Computed values

Q: What does LDA give for the (110) surface of GaCuLaCa in F-43m, no. 216 (7.7-Å-thick slab) (remark: doubtful: it includes the strain energy of another functional's geometry)?
A: The γ_surf is 0.92 J/m^2.

Task: estimate the SevenNet-0+D3(BJ) (machine-learned potential) result for AgBa₂LiP₂ in P-6m2, no. 187.
Answer: atomic volume 25.2 Å3/atom

Q: What does HISS+SOC give for Sc-site Ti (12-fold site) in Pd₄Sc₅Si₆ in C2/m, no. 12 (substituted fraction x = 1/10)?
A: The average DOS within approximately ±0.4 eV of the Fermi level is 0.210 states/eV per atom.

Task: estimate the PBEsol result for Sc2Ru3Al in Cmmm.
Answer: bulk elastic modulus 172 GPa

Q: What does r2SCAN+SOC give for the (100) surface of Cu₃Pt₄ in I4/mmm, no. 139 (5.4-Å-thick slab) (remark: doubtful: it includes the strain energy of another functional's geometry)?
A: The γ_surf is 1.83 J/m^2.

Q: What does CAM-B3LYP give for Zn₄CsP₃ in P4/mmm, no. 123?
A: The calculated largest gap near EF is 3.392 eV and the calculated E_LUMO − E_HOMO is 3.392 eV.

Task: estimate the PBEsol result for the (100) surface of Ni₂Ge₃O₈ in C2/m, no. 12 (9.4-Å-thick slab).
Answer: ionization potential (IP) 5.37 eV

Q: What does r2SCAN give for Te-site S in Ag₂Ba₂SeTeF₂ in P4mm, no. 99 (substituted fraction x = 1/4)?
A: The calculated largest gap near EF is 1.722 eV and the calculated E_LUMO − E_HOMO is 1.722 eV.

Task: estimate the r2SCAN result for Ti-site Ta (site 1 of 7) in Nb₃Ti₁₃ in Amm2, no. 38 (substituted fraction x = 1/26).
Answer: ΔE_sub 0.09 eV

Q: What does r2SCAN give for Ge-site Zn (site 3 of 3) in CaGe₂O₅ in P-1, no. 2 (substituted fraction x = 1/8)?
A: The net μ_spin per cell is 2 Bohr magnetons and the max. atomic spin moment ms is 0.451 Bohr magnetons.

Task: estimate the PBEsol result for the (111) surface of fcc Co (14.0-Å-thick slab).
Answer: γ_surf 2.49 J/m^2
Measurements on Co (Fm-3m) find a mean surface energy of 2.282 J/m² (high temperature, near melting point).

Q: What does r2SCAN give for Al-site Mn in chalcopyrite AlCuSe₂ (substituted fraction x = 1/8)?
A: The net μ_spin per cell is 4.005 Bohr magnetons and the max. atomic spin moment ms is 4.244 Bohr magnetons.

Q: What does r2SCAN+SOC give for a neutral Ta-site vacancy (site 1 of 3) in MoTa₃As₃P in Cm, no. 8 (supercell size: 24 atoms, reference: pure elements) (remark: doubtful: it includes the strain energy of another functional's geometry)?
A: The formation energy E_f is 2.38 eV.

Q: What does mBEEF give for the (100) surface of CrMoW in P4/nmm, no. 129 (7.6-Å-thick slab) (remark: doubtful: it includes the strain energy of another functional's geometry)?
A: The γ_surf is 3.45 J/m^2.

Task: estimate the r2SCAN+rVV10 result for CrBaS₂ in P4/nmm, no. 129.
Answer: calculated band gap 0.00 eV

Task: estimate the LDA result for the (101) surface of AlTlPo₂ in I4/mcm, no. 140 (10.7-Å-thick slab).
Answer: calculated band gap 0.99 eV

Task: estimate the MACE-MPA-0 (machine-learned potential) result for SrAg2GaGe in I4mm.
Answer: lowest Γ-point phonon frequency excluding acoustic modes (imaginary reported as negative) 53.01 1/cm

Task: estimate the vdW-DF result for the (110) surface of InAu₃Sb₂ in I4/mmm, no. 139 (5.6-Å-thick slab).
Answer: average DOS within approximately ±0.2 eV of the Fermi level 0.577 states/eV per atom

Task: estimate the PBEsol result for Al₂In₂P₃As in Cm, no. 8.
Answer: atomic volume 23.4 Å3/atom

Task: estimate the PBEsol result for a neutral Se-site vacancy (next to 1 Pt and 2 Te) in a sheet of PtTeSe₄ (36 atoms per supercell).
Answer: calculated largest gap near EF 0.566 eV and calculated E_LUMO − E_HOMO 0.566 eV

Q: What does r2SCAN give for half-Heusler BiPdHo?
A: The average DOS within approximately ±0.2 eV of the Fermi level is 2.553 states/eV per atom, the mean Fermi speed is 0.817 10⁵ m/s, the spin polarization near the Fermi level is -88.53 % and the max. atomic spin moment ms is 3.569 Bohr magnetons.

Task: estimate the PET-OMat-S (machine-learned potential) result for a neutral P-site vacancy in CaSrPI in R3m, no. 160 (supercell size: 28 atoms, reference: pure elements).
Answer: formation energy E_f 3.69 eV

Task: estimate the r2SCAN+rVV10 result for Sr-site Ca (site 2 of 2) in CoFe₂Sr₃O₉ in P-3m1, no. 164 (substituted fraction x = 1/9).
Answer: ΔE_sub 0.23 eV

Q: What does HSE06 give for the (11-20) surface of LaCaAsSe in R3m, no. 160 (8.6-Å-thick slab)?
A: The calculated band gap is 1.49 eV.

Q: What does optB88-vdW give for PtNi7Ge8 in Cm?
A: The average DOS within approximately ±0.4 eV of the Fermi level is 0.329 states/eV per atom.

Q: What does PBEsol give for a neutral C antisite on the Si site (site 6 of 10) in GeSi₁₃C₂ in Cm, no. 8 (32 atoms per supercell)?
A: The average DOS within approximately ±0.4 eV of the Fermi level is 0.141 states/eV per atom.

Task: estimate the PBEsol result for L12 ZrAl3 in Pm-3m.
Answer: atomic volume 16.9 Å3/atom
Experiment gives ZrAl3 (I4/mmm) a volume of 17.34 Å³/atom (diffraction).

Task: estimate the PBEsol result for the (11-20) surface of AlGa₃P₂Sb₂ in P3m1, no. 156 (6.1-Å-thick slab).
Answer: EA 4.70 eV

Task: estimate the r2SCAN result for Hf-site Ni (4-fold site) in Hf₃Si₂ in P4/mbm, no. 127 (substituted fraction x = 1/18).
Answer: average DOS within approximately ±0.4 eV of the Fermi level 0.609 states/eV per atom

Q: What does PBEsol give for a neutral O self-interstitial in Ga₂SrO₄ in Ama2, no. 40 (42 atoms per supercell)?
A: The net μ_spin per cell is 2 Bohr magnetons and the max. atomic spin moment ms is 1.196 Bohr magnetons.

Q: What does LDA give for the (101) surface of Ni₂PdPtFe₂ in P4/mmm, no. 123 (10.2-Å-thick slab)?
A: The work function is 4.72 eV.

Q: What does PBE0 give for a neutral Se-site vacancy (site 1 of 2) in Pb₃SSe₂ in P2₁/m, no. 11 (24 atoms per supercell)?
A: The calculated largest gap near EF is 0.943 eV and the calculated E_LUMO − E_HOMO is 0.943 eV.